r²SCAN gives TiTaC2 [P4/mmm] a volume of 10.7 Å³ per atom.

r2SCAN+rVV10 predicts that SrSc4Pt5 [R-3m] has a volume of 19.7 Å³ per atom.

r²SCAN predicts that Y3AlO6 [Cmc21] has a volume of 13.0 Å³ per atom.

r²SCAN gives MnNi3Ge2 [P21/m] a volume of 12.6 Å³ per atom.

r2SCAN+rVV10 gives La2SnSe [I41/amd] a volume of 31.9 Å³ per atom.

r²SCAN predicts that Hf3NiC [Cmcm] has a volume of 16.0 Å³ per atom.

r2SCAN+rVV10 predicts that InAl2P3 [Imm2] has a volume of 21.9 Å³ per atom.

r2SCAN+rVV10 predicts that CsLaCdSe3 [Cmcm] has a volume of 33.4 Å³ per atom.

r²SCAN predicts that MgCoSi2 [Cmcm] has a volume of 13.6 Å³ per atom.

r²SCAN gives YThN2 [P4/mmm] a volume of 16.1 Å³ per atom.

r2SCAN+rVV10 predicts that In2AlP3 [Imm2] has a volume of 23.6 Å³ per atom.

r²SCAN predicts that Zr10Ga3Sb3 [P-62m] has a volume of 21.4 Å³ per atom.

r2SCAN+rVV10 gives BaGeS3 [P21/c] a volume of 26.5 Å³ per atom.

r²SCAN predicts that ZnMoO4 [P-1] has a volume of 14.4 Å³ per atom. As measured, ZnMoO4 (P-1) has a volume of 14.27 Å³/atom (diffraction).

r²SCAN predicts that ordered Mg0.2Zn0.8Se [I-4] has a volume of 23.4 Å³ per atom.

r²SCAN gives Y3Zr2N4 [P-3m1] a volume of 15.2 Å³ per atom.